Calculated properties

HSE predicts that O₂RbSb (C2/c) has a computed maximum gap around the Fermi energy of 3.289 eV and a computed HOMO-LUMO energy gap ΔE_HL of 3.289 eV. HSE gives Cl substituting for Te in CaYCuSTe2 (Cmcm) (1 in 12) a computed maximum gap around the Fermi energy of 1.178 eV and a computed HOMO-LUMO energy gap ΔE_HL of 0.000 eV. HSE gives a neutral arsenic-site vacancy in AlAs₂In₃P₂ (C2) (32-atom supercell) a computed maximum gap around the Fermi energy of 0.746 eV and a computed HOMO-LUMO energy gap ΔE_HL of 0.000 eV. DD-RSH-CAM predicts that hafnium replacing niobium (3-fold site) in Ba₅Nb₄O₁₅ (P3̄m1) (on 1 of 4 sublattice sites) has a computed maximum gap around the Fermi energy of 3.007 eV, a computed HOMO-LUMO energy gap ΔE_HL of 0.000 eV, a total magnetization of the cell of 1 μ_B and a largest on-site spin moment of 0.376 μ_B. Experiment gives undoped Ba5Nb4O15 (P-3m1) a band gap of 3.59 eV (powder, UV-vis diffuse reflectance). HSEsol predicts that a freestanding sheet of AgCl₃Co has a computed maximum gap around the Fermi energy of 3.213 eV, a computed HOMO-LUMO energy gap ΔE_HL of 3.213 eV and a largest on-site spin moment of 2.635 μ_B. DSH gives phosphorus replacing nitrogen (3-fold site) in trithorium tetranitride (Th₃N₄) (R3̄m) (dopant: P, 3.57%) a computed maximum gap around the Fermi energy of 2.597 eV and a computed HOMO-LUMO energy gap ΔE_HL of 2.597 eV. In the lab, undoped Th3N4 (R-3m) shows a band gap of 1.7 eV. HSE predicts that aluminum replacing indium (site 1 of 3) in ordered Sc₀.₆₂₅In₀.₃₇₅N (R3m) (on 1 of 9 sublattice sites) (remark: doubtful: the cell isn't fully relaxed) has a computed maximum gap around the Fermi energy of 1.836 eV and a computed HOMO-LUMO energy gap ΔE_HL of 1.836 eV. r2SCAN+D4 predicts that Sr substituting for Cs in CsCl2 (I4/mmm) (1 in 10) has a computed maximum gap around the Fermi energy of 1.183 eV and a computed HOMO-LUMO energy gap ΔE_HL of 1.183 eV. B3PW91 gives In4AsSb3 (I-42m) a computed maximum gap around the Fermi energy of 0.729 eV and a computed HOMO-LUMO energy gap ΔE_HL of 0.729 eV. HSE predicts that arsenic replacing phosphorus (site 2 of 3) in CuP₃Si₂ (Cc) (on 1 of 18 sublattice sites) (remark: doubtful: the cell isn't fully relaxed) has a computed maximum gap around the Fermi energy of 1.002 eV and a computed HOMO-LUMO energy gap ΔE_HL of 1.002 eV. DD-RSH-CAM gives rhenium replacing hafnium in hafnium germanate (HfGeO₄) (I4₁/a) (on 1 of 10 sublattice sites) a computed maximum gap around the Fermi energy of 4.295 eV, a computed HOMO-LUMO energy gap ΔE_HL of 4.295 eV, a total magnetization of the cell of 1 μ_B and a largest on-site spin moment of 0.668 μ_B. HSEsol predicts that ordered Hg₀.₂₅Zn₀.₇₅Se (Pmn2₁) has a computed maximum gap around the Fermi energy of 1.522 eV and a computed HOMO-LUMO energy gap ΔE_HL of 1.522 eV.